Simulation summary

When CoNiAu2Sn4 [P2/m] (+2% biaxial strain in the (100) plane) is calculated with GGA-PBEsol, the average volume per atom is 20 Å³ per atom.
We ran SevenNet-l3i5+D3(BJ) (machine-learned potential) on Sb2S3 [R-3m] and found that its average volume per atom is 23 Å³ per atom. In experiments on Sb2S3 (Pnma), the volume is 24.33 Å³/atom (225 K, diffraction).
When HfZrGe2O8 [I-4] is calculated with GGA-PBEsol, the average volume per atom is 10 Å³ per atom.
We ran GGA-PBEsol on Hf5CuSn3 [P63/mcm] ((0001) biaxial strain, ε = +2%) and found that its average volume per atom is 21 Å³ per atom.